Calculated properties

The (11-20) surface of MoP (P-6m2) (9.7 Å film) was studied in GGA-PBE, where its electronic density of states near the Fermi level (within about 0.2 eV) equals 0.898 states/eV per atom.
Within r2SCAN+rVV10, ZrGa3 intermetallic (I4/mmm) is found to have an electronic density of states near the Fermi level (within about 0.2 eV) of 0.258 states/eV per atom and a mean carrier speed at the Fermi energy of 7.907 10⁵ m/s.
Within GGA-PBEsol, an alpha-titanium(11-20) slab (P6_3/mmc) (slab thickness = 5.9 Å) (remark: doubtful) is found to have an electronic density of states near the Fermi level (within about 0.2 eV) of 1.227 states/eV per atom.
Within GGA-PBEsol, a δ-titanium dihydride(111) slab (slab thickness = 7.7 Å) is found to have an electronic density of states near the Fermi level (within about 0.2 eV) of 0.755 states/eV per atom.
Within r²SCAN, Hf3S2Se2Te2 (C2/m) is found to have an electronic density of states near the Fermi level (within about 0.2 eV) of 0.090 states/eV per atom.
Within revPBE, a (111)-oriented film of Al (aluminum) (ca. 12 Å thick, outermost aluminum exchanged for tin) (remark: doubtful: the k-mesh, or the interpolation on it, may be too coarse) is found to have an electronic density of states near the Fermi level (within about 0.2 eV) of 0.430 states/eV per atom.
The (100) surface of PdNiSi2 (Pmn21) (5.1 Å film) was studied in GGA-PBE, where its electronic density of states near the Fermi level (within about 0.2 eV) equals 0.391 states/eV per atom.
Within vdW-DF-C09, the barium manganese phosphide BaMn2P2 (I4/mmm) is found to have an electronic density of states near the Fermi level (within about 0.2 eV) of 0.661 states/eV per atom, a spin polarisation in the vicinity of the Fermi level of -41.06 % and a largest atomic spin magnetic moment of 1.379 μ_B. Experimentally, BaMn2P2 (ThCr2Si2-type tetragonal, I4/mmm) has an ordered moment of 4.2 μB (powder, for Mn, neutron diffraction).